Within PBEsol, Pb7S6Se [No. 12] is found to have a volume per atom of 26.1 Å³/atom.
Y3InN4 [Cmmm] was studied in r2SCAN, where its D_calc equals 6.397 g/cc and its mean nearest-neighbour (NN) spacing equals 2.400 Å.
Within PET-MAD-S 1.6+D3(BJ) (machine-learned potential), rubidium tin bromide (RbSnBr3) [No. 221] (-0.5% isotropic strain within the (111) plane) is found to have an E(ε) − E(0) of 0.131 meV/atom and an average in-plane stress (σxx + σyy)/2 (tensile > 0) of -0.111 GPa.
Ga4Se3S [P3m1] (P3m1 order with 0% unlike pairs) was studied in PET-MAD-S 1.6+D3(BJ) (machine-learned potential), where its E − E(P3m1 order, 17% unlike pairs) equals -0.496 meV/atom.
Within PBEsol, MnNi2Si [No. 131] (remark: not the ground state) is found to have a heat of formation of -0.30 eV/atom.
Within r2SCAN+rVV10, CoNi3Si2 [No. 164] is found to have a calculated band gap of 0.00 eV.
Within PBE, Zr7C3N4 [C2/m] (-1.6% biaxial strain in the (001) plane) is found to have a largest N–ligand distance in the first coordination shell of 2.341 Å and a (001) out-of-plane strain of 0.975 %.
ordered W0.5Mo0.5S2 [No. 12] (under an applied pressure of 3 GPa) was studied in PBE+D3(BJ), where its volume per atom equals 16.6 Å³/atom.
ordered Mg0.5Cd0.5S0.5Te0.5 [No. 156] (+1% isotropic strain within the (0001) plane) was studied in PW91 (remark: without LO-TO splitting), where its highest phonon wavenumber at q = 0 (without LO–TO splitting) equals 331 cm⁻¹.
MnCo4Ni3 [No. 115] (uniaxial strain ε = -1% along [001]) was studied in PBEsol, where its DOS near EF (about ±0.2 eV) equals 1.092 states/eV per atom, its DOS spin polarization near EF equals -42.01 % and its largest atomic spin magnetic moment equals 2.912 μ_B.
Mg5ZnO6 [Cmmm] (at 2.5 GPa) was studied in HSE06@PBE, where its calculated lowest direct bandgap equals 5.756 eV.
SnSiGe2 [P3m1] (at 3 GPa) was studied in LDA, where its DOS near EF (about ±0.2 eV) equals 0.068 states/eV per atom.
Li2NaGa2 [I4/mmm] was studied in RPBE, where its DOS near EF (about ±0.2 eV) equals 0.430 states/eV per atom.
ordered GeS1.25Te0.25Se0.5 [No. 8] was studied in PBEsol, where its volume per atom equals 21.0 Å³/atom.
Within LDA, NiFe [No. 166] is found to have a DOS near EF (about ±0.2 eV) of 1.078 states/eV per atom, an average Fermi velocity of 3.270 10⁵ m/s, a DOS spin polarization near EF of -23.29 %, a largest atomic spin magnetic moment of 2.197 μ_B and a total energy with respect to the P4mm structure of 37.78 meV/atom. Experimentally, Fe0.5Ni0.5 (alloy, Fm-3m) has an ordered moment of 2.54 μB (single crystal, for Fe, 300 K, disordered, neutron scattering).
ordered AlP0.5As0.5 [No. 160] (+1.5% isotropic strain within the (0001) plane) was studied in HSE06@PBE, where its calculated lowest direct bandgap equals 2.755 eV.
Within PBE, ScTaH2 [No. 47] (-0.75% isotropic strain within the (001) plane) is found to have a DOS near EF (about ±0.2 eV) of 0.357 states/eV per atom and an average Fermi velocity of 3.587 10⁵ m/s.
ordered Sn0.125Si0.875 [No. 156] was studied in r2SCAN+rVV10, where its DOS near EF (about ±0.2 eV) equals 0.068 states/eV per atom.
Within PET-OMat-S (machine-learned potential), Na2Mn3VO8 [No. 166] (under an applied pressure of 8 GPa) is found to have a volume per atom of 11.1 Å³/atom.
LaRu3Si2 [No. 191] (uniaxial strain ε = +1.5% along [0001]) was studied in r2SCAN+SOC (remark: doubtful: it relaxed to a cell whose proportions differ from the given one's by over 8%), where its DOS near EF (about ±0.2 eV) equals 0.402 states/eV per atom, its E(ε) − E(0) equals 2.825 meV/atom and its uniaxial tensile stress (negative in compression) equals 3.005 GPa.
Within PBE, MnP-type platinum monogermanide (+1.5% isotropic strain within the (001) plane) is found to have a DOS near EF (about ±0.2 eV) of 0.242 states/eV per atom.
YAlN2 [R-3m] was studied in PET-MAD-S 1.6 (machine-learned potential), where its C44 equals 115.6 GPa, its Poisson's ratio from the Hill-averaged bulk and shear moduli equals 0.261, its polycrystalline longitudinal elastic wave velocity vl equals 7.911 km s⁻¹, its shear sound speed (polycrystalline) equals 4.499 km s⁻¹ and its θD from the mean sound velocity equals 661.9 K.
Within PET-OMat-S (machine-learned potential), Ge5C3 [No. 156] is found to have a G_Hill of 53.96 GPa, a VRH Young's modulus of 138.7 GPa, a C11 of 202.8 GPa, a C12 of 33.13 GPa, a C13 of 84.29 GPa and a C33 of 160.4 GPa.
CoNiAu2Sn4 [No. 10] (+3% isotropic strain within the (100) plane) was studied in PET-OMat-S (machine-learned potential), where its E(ε) − E(0) equals 16.26 meV/atom and its average in-plane stress (σxx + σyy)/2 (tensile > 0) equals 4.250 GPa.
Within PBE, PbZrNAs [No. 156] (under an applied pressure of 1 GPa) is found to have a DOS near EF (about ±0.2 eV) of 0.408 states/eV per atom and an average Fermi velocity of 7.061 10⁵ m/s.
Within HSE06, ZrSnO4 [No. 7] is found to have a calculated band gap of 4.76 eV.
Within PBEsol, cubic barium zirconate [No. 221] is found to have a Poisson's ratio from the Hill-averaged bulk and shear moduli of 0.247, a polycrystalline longitudinal elastic wave velocity vl of 6.875 km s⁻¹, a shear sound speed (polycrystalline) of 3.983 km s⁻¹ and a θD from the mean sound velocity of 537.0 K. Measurements on it find a Poisson's ratio of 0.31 and a Debye temperature of 544 K (from elastic constants, ultrasonic pulse echo).
Within GW (G0W0 from PBE), ordered AlSe0.5S0.5 [No. 187] ((0001) plane strained biaxially by -2.25%, remaining dimensions unchanged) is found to have a calculated band gap of 2.13 eV.
Within PBEsol, GeWO5 [No. 107] (under an applied pressure of 4.5 GPa) is found to have a volume per atom of 15.6 Å³/atom.
Within PBEsol, AlH3 [R-3c] (-2.25% biaxial strain in the (10-10) plane, other dimensions held) is found to have a lowest optical phonon frequency at Γ (imaginary shown as negative) of 288.5 cm⁻¹, a mean electronic dielectric constant ε∞ of 5.200 and a zero-frequency electronic refractive index (directional average) of 2.280.
Hf3Cu [No. 221] was studied in PBEsol, where its DOS near EF (about ±0.2 eV) equals 1.284 states/eV per atom and its average Fermi velocity equals 2.569 10⁵ m/s.
Within PBE, lutetium nickel borocarbide (LuNi2B2C) [No. 139] (+1% isotropic strain within the (110) plane) is found to have a volume per atom of 10.8 Å³/atom.